First-principles data

compound, symmetry, case, functional, remark, result, observed
InAlSe3, R3m, -, rev-vdW-DF2, -, directionally averaged hole effective mass (harmonic mean) 0.724 m_0, -
K1 O3 Ti1, C2/m, -, PBEsol, -, electron effective mass 1.20 m_0, -
TiCu2, P6/mmm, -, SCAN+rVV10, doubtful: the cell isn't fully relaxed, DOS within ~0.4 eV of EF 0.646 states/eV per atom, -
TiNbCu4Al2, P4/mmm, 2 + 2 superlattice, PBEsol+DMFT, -, calculated VBM–CBM gap 0.00 eV, -
Pt1 Sn1 Zr2, C2/m, superlattice with 4/4 periodicity, r2SCAN, doubtful: it includes the strain energy of another functional's geometry, enthalpy of formation -0.81 eV per atom, -
K1 Nb2 O6 Rb1, Amm2, superlattice with 2/2 periodicity, GW (G0W0 from r2SCAN), -, calculated VBM–CBM gap 3.93 eV, -
Br1 Cl1 O4 Sb2 Sr2, P-1, superlattice with 2/2 periodicity, r2SCAN, doubtful, electron effective mass 1.01 m_0, -
Cu2 Ni3 Pt3 Rh2 Ta2, R3m, superlattice with 2/2 periodicity, PBEsol, -, enthalpy of formation -0.15 eV per atom, -
Cr1 Fe1 Si2, Fm-3m, -, PBEsol, -, magnetization M 0.35 μB/atom, -
C1 Ga1 La1 Sc1 Y1, Pmmm, superlattice with 1/1 periodicity, HSE06, -, DOS within ~0.4 eV of EF 0.287 states/eV per atom, -
Cu2 La1 O6 Pr1, R32, superlattice with 1/1 periodicity, PBEsol, -, crystallographic density Dx 7.460 g/cc; avg. NN distance rNN 2.030 Å; cell length a 5.483 Å; lattice constant c 12.90 Å; mean bond length at the La site for 9-fold coordination 2.605 Å; mean bond length at the Pr site for 9-fold coordination 2.547 Å, -
Co2 In1 S2, I4/mmm, -, r2SCAN, doubtful: it includes the strain energy of another functional's geometry, enthalpy of formation -0.27 eV per atom, -
Au2 Cs2 Se1 Te1, C2/m, superlattice with 2/2 periodicity, HSE06, -, volume 41.7 Å³/atom, -
Al1 Ga1 Sn4 Y4, Pmmm, superlattice with 1/1 periodicity, PET-OMat-S (machine-learned potential), -, B0 62 GPa, -
Al3 Cu1 Ni2, Cmmm, -, EAM (force field), -, volume 13.5 Å³/atom, -
Ag1 Au1 Ta6, P4/mmm, superlattice with 1/1 periodicity, r2SCAN, -, crystallographic density Dx 16.18 g/cc; avg. NN distance rNN 2.834 Å; cell length a 3.365 Å; lattice constant c 12.60 Å; mean bond length at the Au site for 14-fold coordination 3.058 Å; mean bond length at the Ag site for 14-fold coordination 3.070 Å, -
Al2 Co1 Fe3 In2, P4mm, superlattice with 2/2 periodicity, TM, -, calculated VBM–CBM gap 0.00 eV, -
Au1 Ti3, P4/mmm, -, r2SCAN, -, volume 17.0 Å³/atom, Au1 Ti3 (Pm-3m): volume = 17.83 Å³/atom (diffraction)
In2 Ni1 Pd1 Pt2 Y2, P3m1, superlattice with 1/1 periodicity, r2SCAN, -, DOS within ~0.4 eV of EF 0.546 states/eV per atom, -
Zr2HfTiSi4, P21, 2 + 2 superlattice, PET-MAD-S 1.6 (machine-learned potential), -, volume 16.8 Å³/atom, -
C2 Mg2 Mo2 Ti1 Zr1, P3m1, superlattice with 2/2 periodicity, LDA, doubtful: it includes the strain energy of another functional's geometry, enthalpy of formation -0.28 eV per atom, -
P1 Sb1 Si1 Zn1, Cc, -, DD-RSH-CAM, -, calculated VBM–CBM gap 1.35 eV, -
B1 Nb2 Si1, P63/mmc, -, RPA@r2SCAN, -, enthalpy of formation -0.56 eV per atom, -
Bi2 Po2 S1, -, "atomically thin sheet, parallel bilayer, Po-on-Po stacking", HSE06+D3, -, calculated VBM–CBM gap 0.84 eV, -
Ni2 S3 Se3 Te1, P-31m, superlattice with 2/2 periodicity, r2SCAN, -, DOS within ~0.4 eV of EF 0.571 states/eV per atom, -
3R-NbS2, -, -, r2SCAN+rVV10, -, volume 19.6 Å³/atom, -
Cl5 K1 Rb1 Ti1, Pmmm, superlattice with 1/1 periodicity, rMS-RPBEl, -, DOS within ~0.4 eV of EF 0.262 states/eV per atom; spin polarization P close to the Fermi level 100 %; largest local spin magnetic moment μ_spin 0.885 Bohr magnetons, -
rock salt SnSe, Fm-3m, -, PBEsol, -, volume 26.3 Å³/atom, volume = 27.27 Å³/atom (diffraction)
As1 In3 Sb2, F222, -, r2SCAN, -, DOS within ~0.4 eV of EF 0.392 states/eV per atom, -
Ru1 Si2, P4/mmm, -, HSE06, doubtful: it includes the strain energy of another functional's geometry, enthalpy of formation -0.54 eV per atom, Ru1 Si2 (phase not stated): formation enthalpy = -0.231 eV/atom (298 K)
Ag1 Au1 F4, Pmmm, superlattice with 1/1 periodicity, r2SCAN+D3(BJ), -, volume 14.7 Å³/atom, Ag1 Au1 F4 (I4/mcm): volume = 15.12 Å³/atom (diffraction)
Cd1 N4 Ni1 Sn2, I-4, superlattice with 1/1 periodicity, SevenNet-l3i5 (machine-learned potential), -, elastic Debye temperature θD 310.1 K, -